{"compound": "KC2N3", "space_group": "P-6", "system": "spin polarisation off", "method": "r²SCAN", "atomic volume [A^3/atom]": 18.1, "experiment": "KC2N3 (P21/c): volume 15.18 Å³/atom (diffraction)"}
{"compound": "Na4Cr3F12", "space_group": "P4_2/n", "method": "r²SCAN+U", "atomic volume [A^3/atom]": 12.6}